Calculated properties

DFT-PBE gives In3ScC3 (P6_3/mmc) (remark: without LO-TO splitting) a maximum zone-center phonon frequency (no LO-TO splitting) of 621 cm-1.
Experiment gives unstrained Ru2CeSi2 (I4/mmm) a volume of 17.15 Å³/atom (diffraction). DFT-PBE gives Ru2CeSi2 (I4/mmm) (under biaxial strain of -1% in the (001) plane) a volume per atom of 17.0 Å^3/atom.
DFT-PBEsol gives Ni3IrRu4 (Fmm2) (under biaxial strain of -2% in the (010) plane) a near-Fermi-level density of states (DOS, window half-width ≈ 0.2 eV) of 1.330 states/eV per atom, an E(ε) − E(0) of 18.72 meV per atom and a mean in-plane stress (negative in compression) of -11.94 GPa.
MACE-MPA-0 (machine-learned potential) predicts that Ru2SrBaO6 (Amm2) has a volume per atom of 13.2 Å^3/atom.
DFT-PBEsol gives Sc2InN3 (Immm) (-1.2% biaxial strain in the (001) plane) (remark: without LO-TO splitting) a maximum zone-center phonon frequency (no LO-TO splitting) of 552 cm-1.
DFT-PBEsol gives TiMo (Cmmm) a B0 of 190 GPa.
PBE+D3 predicts that SnZnO2 (P4mm) (remark: doubtful: the cell is unstable against strain in DFT) has a B0 of 45 GPa.
DFT-PBE gives MoZrN2 (R-3m) (biaxially strained by +1.5% in the (10-10) plane, cell otherwise fixed) a near-Fermi-level density of states (DOS, window half-width ≈ 0.2 eV) of 0.562 states/eV per atom, an average Fermi velocity of 4.651 10⁵ m/s and a mean in-plane stress (negative in compression) of 8.799 GPa.
Measurements on unstrained KF (Fm-3m) find a band gap of 10.8 eV. GW (G0W0@LDA) gives B1 potassium fluoride (+1% [001] uniaxial strain) a calculated Eg of 10.16 eV.
When ZnO (P63mc) is measured, the band gap is 3.35 eV (300 K). DFT-PBEsol predicts that body-centered tetragonal zinc(II) oxide has a calculated Eg^dir of 0.663 eV.
DFT-PBEsol gives La2IrSn4 (Amm2) (+2% biaxial strain in the (010) plane) a longest Sn–neighbour distance in the first coordination sphere of 3.330 angstrom and an out-of-plane strain normal to (010) of -1.681 %.
DFT-PBE predicts that ordered CuBr0.5I0.5 (Pmc2_1) has a G_VRH of 12.91 GPa, a VRH Young's modulus of 34.94 GPa and a harmonic average of the effective mass of holes over crystal directions of 0.531 m₀.
Experimentally, NaI (Fm-3m) has a volume of 33.90 Å³/atom (diffraction). PET-OMAD-S (machine-learned potential) gives B1 sodium iodide a volume per atom of 32.9 Å^3/atom.
DFT (LDA) predicts that Pt3Se4Te2 (P-3m1) (ordered P-3m1 structure with 67% unlike-atom pairs) has a near-Fermi-level density of states (DOS, window half-width ≈ 0.2 eV) of 0.366 states/eV per atom.
Experiment gives unstrained Ir (Fm-3m) a volume of 14.15 Å³/atom (diffraction). DFT (LDA) predicts that hexagonal close-packed iridium (under biaxial strain of -2% in the (0001) plane) has a volume per atom of 13.5 Å^3/atom.
DFT (LDA) predicts that 2H-WSe2 (P63/mmc) (+0.8% biaxial strain in the (0001) plane) has an E(ε) − E(0) of 1.707 meV per atom and a mean in-plane stress (negative in compression) of 1.924 GPa.
DFT-r2SCAN gives Hf2VC3 (I4/mmm) (remark: doubtful: it includes the strain energy of another functional's geometry) an E_f of -0.84 eV per atom.
DFT-PBEsol gives a sheet of CoBiSbTe4 (remark: doubtful) a WF of 4.06 eV.
MACE-MPA-0 (machine-learned potential) gives HgSrPI (Pmm2) (cell parameters taken from SrHgPBr) a minimum optical phonon frequency ω_min at the Γ point (imaginary modes negative) of -28.22 cm-1.
DFT-r2SCAN predicts that Ta2SnMgO8 (Amm2) (under biaxial strain of -1% in the (010) plane) has a conduction-band effective mass of 1.03 m₀.
DFT-PBE predicts that ordered PbSe0.25Te0.75 (P3m1) has an E_f of -0.35 eV per atom.
PET-OMAD-S (machine-learned potential) predicts that TiHf5N6 (P4/mmm) (uniaxial strain ∥ [100]: +2%, transverse dimensions constant) has an E(ε) − E(0) of 5.985 meV per atom and a tension-positive uniaxial stress of 8.512 GPa.
DFT-PBE gives a nanosheet of SnZrS2Se2 (biaxially strained in plane by +0.5%) an E_vac − E_CBM of 6.19 eV.
SevenNet-l3i5 (machine-learned potential) predicts that TaSiC2 (P3m1) has a minimum optical phonon frequency ω_min at the Γ point (imaginary modes negative) of 33.54 cm-1.